First-principles data

DFT (r2SCAN) gives Cu (+2% axial strain in the [111] direction) a density of states within about 0.2 eV of the Fermi energy of 0.286 states/eV per atom, an average band velocity magnitude at EF of 11.39 10⁵ m/s, an orientationally averaged unscreened plasma frequency of 9.215 eV, a Drude plasma frequency for light polarized in the basal plane of 9.229 eV, a Drude ħω_p (c-axis component) of 9.188 eV and a (ρλ)_avg over directions of 6.633 10⁻¹⁶ Ω m². In the lab, unstrained Cu (Fm-3m) shows a plasma energy of 9.3 eV (optical constants), a plasma energy of 9.04 eV (unscreened Drude value) and a plasma energy of 9.3 eV (bulk, Drude parameter).

hybrid DFT (HSE06) predicts that InP (P = 8 GPa) has a calculated direct band gap of 2.063 eV. When InP (F-43m) at ambient pressure is measured, the band gap is 1.35 eV (300 K).

DFT-PBEsol gives TiWN (P3m1) (lattice parameters set to TiWC values) a phonon-limited basal-plane resistivity at 300 K of 18.21 uOhm cm, a ρc (phonon-limited, 300 K) of 14.90 uOhm cm, a λ of 0.446 and an electron mean free path λ (300 K) of 6.070 nm.

DFT (LDA) predicts that BN (P-6m2) has a volume of 8.6 Å³/atom. When BN (F-43m) is measured, the volume is 5.91 Å³/atom (diffraction).

DFT-PBE predicts that rock-salt NaBr (Fm-3m) has an electron band mass of 0.32 m_e.

PET-OMAD-S (machine-learned potential) gives hexagonal LaCl₃ (P6₃/m) an elastic stiffness constant C44 of 14.68 GPa, a Poisson's ratio from the Hill-averaged bulk and shear moduli of 0.275, a vL (polycrystal) of 3.396 km s⁻¹, a S-wave velocity of the polycrystalline material of 1.893 km s⁻¹ and an elastic Debye temperature θD of 208.4 K. Experimentally, LaCl3 (P63/m) has a Debye temperature of 119 K (calorimetric, from heat capacity below 20 K, uncertainty 8 K).

GW (G0W0@PBE) predicts that BaHgO₂ (R3̄m) (biaxially strained by -0.5% in the (0001) plane) has a calculated band gap Eg of 4.16 eV.

DFT (LDA) gives LiI (Fm-3m) (+1.5% biaxial strain in the (001) plane, other dimensions held) a harmonic average of the effective mass of holes over crystal directions of 0.764 m_e, an energy difference ΔE with respect to the unstrained lattice of 1.994 meV per atom and an avg. in-plane stress (+ = tension) of 0.858 GPa.

DFT (r2SCAN) gives CdO (Fm3̄m) (biaxially strained by +1.5% in the (111) plane) a volume of 13.2 Å³/atom. Experiment gives unstrained CdO (Fm-3m) a volume of 12.94 Å³/atom (diffraction).

PBEsol on HSE06 bands + SOC gives GaAlP2 (P3m1) (-2% uniaxial strain along [0001]) an isotropic average of the electron mobility at T = 300 K of 196.7 cm²/Vs, a μn (∥ stress, 300 K) of 87.20 cm²/Vs, a mean transverse electron mobility (⊥ to the loading axis, 300 K) of 251.4 cm²/Vs, a μh (300 K, directional average) of 148.4 cm²/Vs, a 300 K mobility of holes in the loading direction of 172.1 cm²/Vs and a 300 K mobility of holes averaged over directions perpendicular to the stress of 136.7 cm²/Vs.

PET-OMat-S (machine-learned potential) predicts that Ti₂NbCN₂ (I4/mmm) has a polycrystalline shear modulus in the Voigt-Reuss-Hill approximation of 153.6 GPa, a polycrystalline Young's modulus (Hill) of 387.6 GPa, an elastic stiffness constant C11 of 474.2 GPa, an elastic stiffness constant C12 of 200.5 GPa, an elastic stiffness constant C13 of 137.8 GPa and an elastic stiffness constant C33 of 541.4 GPa.

PET-OMat-S (machine-learned potential) gives hexagonal Na₃Sb (P6₃/mmc) a volume of 29.9 Å³/atom. Experiment gives Na3Sb (P63/mmc) a volume of 29.48 Å³/atom (diffraction).

DFT-PBEsol predicts that HfSiC₂ (P3m1) (+2% axial strain in the [11̄00] direction) has an energy difference ΔE with respect to the unstrained lattice of 3.032 meV per atom and a uniaxial stress σ (positive in tension) of 3.940 GPa.

DFT-PBEsol gives GaBPSb (P3m1) a volume of 18.9 Å³/atom.

MACE-MPA-0 (machine-learned potential) gives Ta2HfC3 (I4/mmm) a softest optical mode frequency at q = 0 (negative if unstable) of 125.6 cm⁻¹.

DFT (LDA) predicts that ZnSe has a calculated band gap Eg of 1.09 eV. In the lab, it shows a band gap of 2.58 eV (sphalerite, at Γ).

rev-vdW-DF2 gives AgCu₂Al (P6̄m2) a calculated band gap Eg of 0.00 eV.

optB88-vdW predicts that ordered In₀.₅Ga₀.₅P₀.₅Sb₀.₅ (P4mm) has a density of states within about 0.2 eV of the Fermi energy of 0.391 states/eV per atom and an average band velocity magnitude at EF of 7.589 10⁵ m/s.

DFT-PBEsol gives ordered Ga₀.₅Al₀.₅Sb (P4̄m2) (biaxially strained by +1.2% in the (001) plane) an elastic stiffness constant C13 of 37.27 GPa, an elastic stiffness constant C33 of 74.82 GPa, an elastic stiffness constant C44 of 38.17 GPa, an energy difference ΔE with respect to the unstrained lattice of 1.852 meV per atom, an avg. in-plane stress (+ = tension) of 0.979 GPa and a Poisson's ratio from the Hill-averaged bulk and shear moduli of 0.252.

DFT-PBEsol predicts that rock-salt BaSe (Fm-3m) (at 2 GPa) has a volume of 33.8 Å³/atom. Experimentally, BaSe (Fm-3m) at ambient pressure has a volume of 35.94 Å³/atom (diffraction).

DFT-PBEsol gives hcp Cd (remark: doubtful: the k-mesh, or the interpolation on it, may be too coarse) a phonon-limited basal-plane resistivity at 300 K of 8.380 uOhm cm, a ρc (phonon-limited, 300 K) of 7.830 uOhm cm, a λ of 0.455 and an electron mean free path λ (300 K) of 14.47 nm. When Cd (P63/mmc) is measured, the resistivity is 6.87 μΩ cm (hcp, in the basal plane, 293 K), the resistivity is 7.79 μΩ cm (hcp, along c, 298 K) and the electron–phonon coupling constant is 0.38 (by McMillan's formula, inverted McMillan formula from Tc and the Debye temperature).

PBE+SOC predicts that NbC (P6̄m2) has a density of states within about 0.2 eV of the Fermi energy of 0.847 states/eV per atom and an average band velocity magnitude at EF of 3.535 10⁵ m/s.

DFT-PBEsol gives AlBAs₂ (P4̄m2) (P = 4 GPa) an a-axis length of 3.597 angstrom, a lattice parameter c of 5.366 angstrom, a mass per unit volume of 4.489 g/cc, an average nearest-neighbor distance of 2.187 angstrom, a minimum first-shell distance around As of 2.124 angstrom and a largest As–ligand distance in the first coordination shell of 2.376 angstrom.

DFT-PBEsol gives L21 HfNi₂Sn a ΔHf of -0.55 eV/atom.